{"formula": "La3FeO5", "sg": "No. 186", "xc": "r2SCAN+U", "density [g/cm³]": 5.80, "energy above competing phases [meV/atom]": 128}
{"formula": "UNiGe", "sg": "Pnma", "xc": "r2SCAN", "density [g/cm³]": 11.41, "energy above competing phases [meV/atom]": -60, "cohesive energy [eV/atom]": 5.18, "states at Fermi level [per eV per atom]": 0.77}
{"formula": "TiMnPd", "sg": "No. 129", "xc": "r2SCAN", "largest atomic moment [μB]": 3.91, "magnetisation [T]": 0.00, "size of the spin polarisation at Fermi level [%]": 0.0, "lead of parallel spins over the best other order [meV per magnetic atom]": -247}
{"formula": "Be3VN3", "sg": "No. 187", "xc": "PBE", "density [g/cm³]": 3.89, "energy above competing phases [meV/atom]": 38, "cohesive energy [eV/atom]": 5.68}
{"formula": "CsNaHfF6", "sg": "No. 146", "xc": "HSE06", "net moment [μB per atom]": 0.00}
{"formula": "KLiNi2O4", "sg": "No. 14", "xc": "r2SCAN+U", "net moment [μB per atom]": 0.00}
{"formula": "Mn3Fe2F12", "sg": "No. 148", "xc": "r2SCAN+U", "density [g/cm³]": 3.86, "energy above competing phases [meV/atom]": 47}
{"formula": "C14 Laves phase KPb2", "xc": "r2SCAN", "volume [Å³ per atom]": 35.2, "measured": "volume = 34.44 Å³/atom (diffraction)"}
{"formula": "rock-salt BaS", "sg": "Fm-3m", "xc": "r2SCANh", "energy of formation [eV per atom]": -2.47, "measured": "formation enthalpy = -440 kJ/mol, or -2.3 eV/atom (NaCl type (B1), 298 K)"}
{"formula": "YGeB", "sg": "No. 109", "xc": "r2SCAN", "bulk modulus [GPa]": 119}
{"formula": "Ca2Fe7O12", "sg": "C2/m", "xc": "r2SCAN+U", "computed least direct gap [eV]": 2.02}
{"formula": "VCoP2", "sg": "No. 164", "xc": "r2SCAN", "bulk modulus [GPa]": 141}
{"formula": "TlGaSe2", "sg": "I-4m2", "xc": "HSEsol", "computed least direct gap [eV]": 1.70, "density [g/cm³]": 7.08, "energy above competing phases [meV/atom]": 49, "measured": "TlGaSe2 (C2/c): density = 6.4 g/cm³"}
{"formula": "AlVO3", "sg": "No. 12", "xc": "PBE", "density [g/cm³]": 3.97, "energy above competing phases [meV/atom]": 72, "cohesive energy [eV/atom]": 6.19, "states at Fermi level [per eV per atom]": 0.45}
{"formula": "KNa2CuO2", "sg": "No. 107", "xc": "r2SCAN+rVV10", "volume [Å³ per atom]": 16.5}
{"formula": "matlockite-type BaIF", "xc": "PBE", "energy of formation [eV per atom]": -2.90}
{"formula": "MgBeF4", "sg": "No. 63", "xc": "PBE", "density [g/cm³]": 2.70, "cohesive energy [eV/atom]": 4.99}
{"formula": "BeSiP2", "sg": "No. 115", "xc": "r2SCAN", "energy of formation [eV per atom]": -0.45}
{"formula": "RbYS2", "sg": "R-3m", "xc": "PBE", "density [g/cm³]": 3.58, "energy above competing phases [meV/atom]": -175, "cohesive energy [eV/atom]": 4.65}
{"formula": "TlHgSbTe3", "sg": "Cc", "xc": "r2SCAN+rVV10", "bulk modulus [GPa]": 21}
{"formula": "CrTi2O5", "sg": "No. 12", "xc": "r2SCAN+U", "largest atomic moment [μB]": 2.43, "magnetisation [T]": 0.51, "size of the spin polarisation at Fermi level [%]": 100, "lead of parallel spins over the best other order [meV per magnetic atom]": 9}
{"formula": "NaB3C", "sg": "No. 62", "xc": "r2SCAN", "volume [Å³ per atom]": 8.6}
{"formula": "CsLu(SO4)2", "sg": "P-3m1", "xc": "r2SCAN", "density [g/cm³]": 3.82, "cohesive energy [eV/atom]": 5.01}
{"formula": "Cs2RbMnF6", "sg": "No. 128", "xc": "PBE", "density [g/cm³]": 4.17, "energy above competing phases [meV/atom]": 0, "cohesive energy [eV/atom]": 4.00}